When one CH4 molecule in densified non-crystalline SiO$_2$ (bottleneck geometry for a single cell: centre to nearest atom of the empty glass 1.84 Å, ring composition 7 Si and 7 O, shortest guest–glass separation H···O 1.99 Å) is calculated with r2SCAN+rVV10 (remark: not checked against measurements; the glass is a bond-switching model), the activation energy for permeation, from the gas phase to the top of the easiest path through the glass is 3.42 eV, the energy barrier for diffusion along the easiest path through the glass (highest point minus lowest-energy site) is 3.02 eV and the ZPE correction to the permeation barrier is 0.21 eV.
When the gas-phase reaction BMe2(OiPr) → BHMe2 + Me2CO is calculated with transition-state theory on CCSD(T)//PBE0-D3(BJ) (remark: not checked against measurements), the log10 k$_{uni}$ (s⁻¹) in the high-pressure limit at 200 °C is -10.3, the log10 k$_{uni}$ (s⁻¹) in the high-pressure limit at 300 °C is -6.2 and the log10 k$_{uni}$ (s⁻¹) in the high-pressure limit at 400 °C is -3.2.
We ran scalar-relativistic r2SCAN on an isolated neutral Sn–Re atom pair (pair energy minus the sum of the isolated-atom energies, lowest state found) (remark: not checked against measurements; lacks spin-orbit coupling, which matters here) and found that its E$_{int}$ at R = 1.1 Å is 185.6 eV, its E$_{int}$ at R = 1.2 Å is 121.3 eV, its E$_{int}$ at R = 1.3 Å is 79.70 eV, its E$_{int}$ at R = 1.4 Å is 52.53 eV, its E$_{int}$ at R = 1.5 Å is 34.38 eV and its E$_{int}$ at R = 1.6 Å is 22.12 eV.
We ran DFT (r2SCAN) on B migration by the interstitial mechanism in NiAl (Pm-3m) (at the highest saddle for diffusion in three dimensions, B next to 4 Ni and 2 Al) and found that its closest B-Ni contact is 1.93 angstrom, its closest B-Al contact is 1.95 angstrom, its distance between the B atom and the closest Al site of the perfect lattice is 1.44 angstrom and its jump length of B is 0.85 angstrom.
We ran rev-vdW-DF2 on O atom adsorbed on the Al/Ir-terminated (110) surface of IrAl and found that its smallest bond length between O of the adsorbate and Al of the surface is 1.83 angstrom and its smallest bond length between O of the adsorbate and Ir of the surface is 2.20 angstrom.
We ran r2SCAN ΔSCF on r2SCAN+rVV10 geometries on a surface Si atom (bonded to 3 Co and 2 Si, and to Al of the adsorbate; level with the adsorbate-free surface's top heavy atom; one of 2 alike) beside reacted AlMe2Cl (split into CH3AlCl (on Co and Si) and CH3 (on Si)) on Si-terminated bare CoSi$_2$(111) surface (outermost trilayer Si-Co-Si) (adsorbate coverage of 0.91 per nm²) (remark: its lab check passed, but had no case like this; other products may be lower) and found that its silicon 2p3/2 electron binding energy below the Fermi level after calibration against a single experimental peak is 98.66 eV, its E$_B$(Si 2p3/2) − E$_B$(substrate Si 2p3/2) is -0.73 eV, its Si 2p3/2 CLS in the initial-state approximation, relative to the substrate peak is -0.49 eV and its core-hole screening contribution to the Si 2p3/2 BE shift relative to the substrate signal is -0.24 eV.
We ran transition-state theory on ωB97M(2)//PBE0-D3(BJ) on the gas-phase reaction PtHMe(cod) → Pt(cod) + CH4 (cod: 1,5-cyclooctadiene) (remark: not checked against measurements; the saddle lies below the separated products) and found that its log10 k$_{uni}$ (s⁻¹) in the high-pressure limit at 200 °C is -2.0, its log10 k$_{uni}$ (s⁻¹) in the high-pressure limit at 300 °C is 1.3 and its log10 k$_{uni}$ (s⁻¹) in the high-pressure limit at 400 °C is 3.7.
When an isolated neutral C–Nb atom pair (lowest state found, φ defined by V(r) = (Z_1Z_2e²/4πε_0r)φ(r)) is calculated with scalar-relativistic r2SCAN (remark: not checked against measurements), the screening function φ(0.9 Å) is 0.0152, the screening function φ(1 Å) is 0.00929, the screening function φ(1.1 Å) is 0.00513, the screening function φ(1.2 Å) is 0.00231, the screening function φ(1.3 Å) is 0.000409 and the screening function φ(1.4 Å) is -0.000869.
When the post-reactive complex for Si(OCH$_3$)$_3$(CH$_2$CH$_2$CH$_3$) + SiF(OSiH$_3$)$_3$ → SiF(OCH$_3$)$_2$(CH$_2$CH$_2$CH$_3$) + Si(OCH$_3$)(OSiH$_3$)$_3$ (gas phase) (singlet; second reactant: a molecular model of a fluoride; surface modeled: silica) is calculated with PBE0-D3(BJ)//ωB97X-D3(BJ) (remark: not checked against measurements), the enthalpy minus the summed enthalpies of the isolated reactants, all at 298 K is -35.6 kJ mol⁻¹.
We ran r2SCAN+rVV10//rev-vdW-DF2 on the dissociation of adsorbed CH$_2$CHCHC into adsorbed CHCHCHC and H on the N/Ti-terminated TiN(100) surface (remark: not checked against measurements) and found that its ΔE$_{rxn}$ (species adsorbed separately) is 0.85 eV.
We ran binary-encounter-Bethe (BEB) theory on Hartree-Fock orbitals with an ωB97M-V threshold on gaseous InF3(C2H4) (name: (ethylene)trifluoroindium) (remark: not checked against measurements) and found that its total ionization cross section at an incident electron energy of 200 eV is 9.48 Å², its total ionization cross section at an incident electron energy of 500 eV is 6.21 Å² and its total ionization cross section at an incident electron energy of 1000 eV is 3.95 Å².
When the reaction SiHCl* → SiH* + Cl* (decomposition of an adsorbed fragment; the group's Cl moves to a surface Si atom that is two bonds from its site) bridging the two atoms of one dimer (Si and Si) on otherwise bare Si(001)-(2×1) (slab model with a 2.36 nm² lateral cell) is calculated with transition-state theory on RPBE//r2SCAN+rVV10 (remark: r2SCAN+rVV10 missed its lab check on barriers), the log10 of the rate constant in s⁻¹ at 400 °C is 6.5, the log10 of the rate constant in s⁻¹ at 600 °C is 7.8, the log10 of the rate constant in s⁻¹ at 800 °C is 8.7 and the log10 of the rate constant in s⁻¹ at 1000 °C is 9.3.
When an O atom (bonded to 2 Ga and 1 Zn; to 3 Ga without the defect; 3.89 Å from the defect) at interstitial H (charge +1; as a hydroxyl; nearest metals Ga at 2.5 Å, Ga at 2.5 Å, Zn at 2.5 Å, Zn at 2.5 Å and Ga at 2.6 Å) in amorphous oxide of Ga and Zn in the atomic ratio 5:1 is calculated with LAK on r2SCAN geometries (remark: such values missed their lab check; a learned potential made the glass; includes a lasting rearrangement of the glass; the sign means little, as η is near 1), the nuclear quadrupole coupling constant C_Q of ¹⁷O is -4.72 MHz.
When the point defect Fe$_{i}$ in corundum (Al$_2$O$_3$) (direction-averaged, q = +2, n$_{def}$ = 1e20 cm⁻³, carrier-phonon scattering not included) is calculated with r2SCAN + T-matrix and Boltzmann transport (remark: this method missed its lab check on dopants that give free carriers; the defect's scattering is probably a little low), the lattice thermal conductivity (LTC) at T = 200 K is 53.1 W/m·K, the lattice thermal conductivity (LTC) at T = 400 K is 22.8 W/m·K and the lattice thermal conductivity (LTC) at T = 600 K is 15.3 W/m·K.
We ran r2SCAN+rVV10 on Ni single atom on divacancy-defective freestanding h-BN monolayer (adsorption site, 70-atom periodic sheet) and found that its HOMO energy relative to the vacuum level on the atom's side is -5.51 eV and its LUMO energy referenced to vacuum at the atom-bearing face is -4.28 eV.
When a C atom (in C8H10O2Ru; bonded to 3 C and Ru; one of 2 alike) of the adsorbed product of the step Ru(dmbd)(CO)3 → Ru(dmbd)(CO)2* + CO* (dmbd = 2,3-dimethylbutadiene) on clean (110) surface of tantalum (adsorbate coverage of 0.81 per nm²) is calculated with r2SCAN ΔSCF on r2SCAN+rVV10 geometries (remark: its lab check passed, but had no case like this; the product may have lower forms; a charge-transfer final state, so the main line may lie higher), the carbon 1s electron binding energy below the Fermi level after calibration against a single experimental peak is 284.75 eV.
When a Zn atom (bonded to 4 O; 3.52 Å from the defect) at interstitial H (charge -1; as H on metal; nearest metals In at 1.9 Å, In at 2.1 Å, Ga at 3.1 Å, Ga at 3.1 Å and Zn at 3.4 Å) in a-InGaZnO$_4$ (low density, 5.24 g/cc) is calculated with DFT (r2SCAN) (remark: not checked against measurements; a learned potential made the glass; usually not the lowest form at this charge; without the cell's charged background, about 0.2 eV higher per unit of positive charge; with the core hole its sign may differ), the initial-state Zn 1s binding energy relative to the average for zinc in the defect-free film is 0.10 eV and the ΔE$_B$(Zn 1s, initial state) with respect to the same site in the defect-free cell is 0.01 eV.
We ran DFT (r2SCAN) on WC-type ZrTe and found that its a is 3.806 angstrom and its lattice constant c is 3.869 angstrom. In experiments on it, a = 3.76, c = 3.86 Å (powder).
We ran PBE0-D3(BJ)//ωB97X-D3(BJ) on gas-phase HCNH fragmenting into HNC and atomic hydrogen (parent molecule: iminomethyl radical) (remark: not checked against measurements) and found that its bond dissociation energy (BDE) at 0 K is 1.55 eV.
When perovskite SrTiO3 with 1 Al for Ti and 1 interstitial H in 8 formula units (lowest arrangement found, stress-free, space group P1, pseudocubic axes a ≤ b ≤ c, single domain at 0 K and fixed strain) is calculated with DFT-LDA (remark: the same calculation in r2SCAN+rVV10 missed its lab check; functionals disagree over twofold along one direction; the cell is polar, so this may be a frozen ferroelectric's response; omits the quantum motion that keeps real SrTiO3 non-polar), the directionally averaged static relative permittivity ε$_r$ is 150, the static dielectric constant ε$_0$ in the a direction is 96.9, the b-axis static dielectric constant is 143 and the static relative permittivity along the c axis is 211.
We ran DFT (r2SCAN) on the point defect Rh$_{Ge}$ in diamond-cubic Ge (total spin moment of 0 μB in the +1 charge state and 1 μB in the 0 charge state) (remark: from an extrapolated curve; such barriers missed their lab check, and real ones can be far lower) and found that its E$_b$,n (classical, CC diagram, q = +1 before capture) is 1.17 eV.
We ran PBE0-D3(BJ)/SMD//B3LYP-D4 on the aqueous-phase reaction of HF, aided by H$_3$O⁺, with the silicon nitride model compound Si(NHSiH$_3$)$_2$(OH)-NHSiH$_3$ to break the Si–N bond (associative mechanism, 3 additional explicit waters, preformed etchant complex at 1 mol/L) (remark: this method missed its lab check; the change with temperature is unreliable; ωB97M-V's Si-N barriers are far below those from measured etch rates) and found that its lg(k/s⁻¹) per bond from Eyring theory at 80 °C and c(preassociated etchant) = 1 mol/L is 5.9.
When an isolated neutral V–Ag atom pair (pair energy minus the sum of the isolated-atom energies, lowest state found) is calculated with scalar-relativistic MP2 (remark: not checked against measurements), the E$_{int}$ at R = 0.3 Å is 7172.4 eV, the E$_{int}$ at R = 0.35 Å is 4818.5 eV, the E$_{int}$ at R = 0.4 Å is 3367.9 eV, the E$_{int}$ at R = 0.45 Å is 2424.0 eV, the E$_{int}$ at R = 0.5 Å is 1792.5 eV and the E$_{int}$ at R = 0.6 Å is 1007.1 eV.
We ran PBEsol + Landauer transport on the Σ29 (730)[001] symmetric tilt grain boundary in bcc Mo (remark: the same calculation in r2SCAN missed its lab check) and found that its AR is 1.06 fΩ m², its mean electron reflection probability is 57.3 % and its G/A (Landauer) is 0.5379 ×10¹⁵ S/m².
When the dissociation of gaseous HfF$_2$(OH) into HfF$_2$ and OH is calculated with r2SCAN-D4//ωB97X-D3(BJ) (remark: not checked against measurements; the spin-orbit correction may lower a closed shell slightly too much), the bond dissociation energy (BDE) at 0 K is 5.71 eV.
We ran HSE06+rVV10 on r2SCAN+rVV10 geometries on free-standing monolayer 1H-MoS2 with two S vacancies, one in each face and as close as they can be (79-atom periodic supercell) and found that its highest occupied eigenvalue aligned to the vacuum level is -6.38 eV and its lowest unoccupied eigenvalue aligned to the vacuum level is -4.70 eV.
We ran scalar-relativistic r2SCAN on an isolated neutral Ga–Xe atom pair (lowest-energy state found, zero impact parameter, as a function of c.m. collision energy) (remark: not checked against measurements) and found that its classical turning point at 1 eV is 2.460 angstrom, its classical turning point at 3 eV is 2.150 angstrom, its classical turning point at 10 eV is 1.797 angstrom, its classical turning point at 30 eV is 1.481 angstrom, its classical turning point at 100 eV is 1.153 angstrom and its classical turning point at 300 eV is 0.900 angstrom.
When thermal ALD of Rh on Rh(111) using sequential pulses of CpRh(cod), O$_3$ and H$_2$ (doses: 10 Pa for 2 s then 100 Pa for 10 s then 100 Pa for 10 s, with 5 s purges, cod: 1,5-cyclooctadiene) is calculated with a mean-field microkinetic model on rev-vdW-DF2 (worse than guessing on published processes) (remark: this model missed its lab check; the model has no sink for the precursor's carbon, so any that stays limits growth; self-limited growth), the net GPC (Rh, 200 °C) is 1.1 atoms/nm², the net GPC (Rh, 300 °C) is 1.4 atoms/nm² and the net GPC (Rh, 400 °C) is 1.3 atoms/nm².
When a metal with a share of the trapped electrons at interstitial H (charge -1; with two electrons trapped on metals) in amorphous In-Ga-Zn-O (In:Ga:Zn = 1:1:4) is calculated with HSE06 on r2SCAN geometries (remark: such values missed their lab check, which had only other elements; a learned potential made the glass; some sites may ionize in a larger cell; some sites aren't minima in HSE06; some sites include a lasting rearrangement of the glass; most sites are probably less stable than at charge +1), the ¹¹⁵In C_Q magnitude (mean of 16 In sites) is 323 MHz, the lowest absolute value of C_Q(¹¹⁵In) across 16 sites occupied by indium is 174 MHz, the upper end of the range of ¹¹⁵In C_Q magnitudes at 16 indium sites is 500 MHz, the spread (1 s.d.) in the absolute value of the nuclear quadrupole coupling constant C_Q of ¹¹⁵In among 16 sites where the atom is indium is 106 MHz, the mean magnitude of the ¹¹⁵In quadrupolar coupling constant C_Q over the 8 sites coordinated by 3 O is 352 MHz and the mean magnitude of the ¹¹⁵In quadrupolar coupling constant C_Q over the 7 sites coordinated by 4 O is 304 MHz.
When Ruddlesden-Popper Sr2ZrO4 ((001) film at 0% biaxial strain, space group P42/ncm, the ideal Ruddlesden-Popper cell's axes a ≤ b) is calculated with DFT-LDA (remark: the same calculation in r2SCAN+rVV10 missed its lab check; r2SCAN+rVV10 missed a lab check of how strain shifts anatase's soft mode), the frequency of the a-polarised soft phonon is 142 cm^-1, the soft-mode wavenumber along b is 142 cm^-1, the c-axis soft-mode frequency is 176 cm^-1, the soft-mode share of the a-axis lattice permittivity is 0.24, the relative contribution of the soft mode to the lattice dielectric constant along b is 0.24 and the relative contribution of the soft mode to the lattice dielectric constant along c is 0.32.
When the H-transfer step from adsorbed CHCHCHCHC to the Co(0001) surface, CHCHCHCHC* → CHCHCCHC* + H* is calculated with harmonic transition-state theory on optB88-vdW//rev-vdW-DF2 (remark: the same calculation in rev-vdW-DF2 missed its lab check on barriers), the decadic logarithm of the forward rate coefficient in s⁻¹ at 200 °C is 7.5, the decadic logarithm of the forward rate coefficient in s⁻¹ at 300 °C is 8.5, the decadic logarithm of the forward rate coefficient in s⁻¹ at 400 °C is 9.2 and the log10 of the reverse reaction rate per site in s⁻¹ at unit coverages and 300 °C is 8.7.
When NH$_4$⁺-assisted Si–O cleavage by aqueous HF$_2$⁻ in the Si(OSiH$_3$)$_3$-OH model of SiO$_2$ (associative mechanism, 3 additional explicit waters, preformed etchant complex at 1 mol/L) is calculated with PBE0-D3(BJ)/SMD//B3LYP-D4 (remark: this method missed its lab check), the G$_{rel}$ of the product complex (25 °C, reference: infinitely separated reactants) is 11.5 kJ mol⁻¹.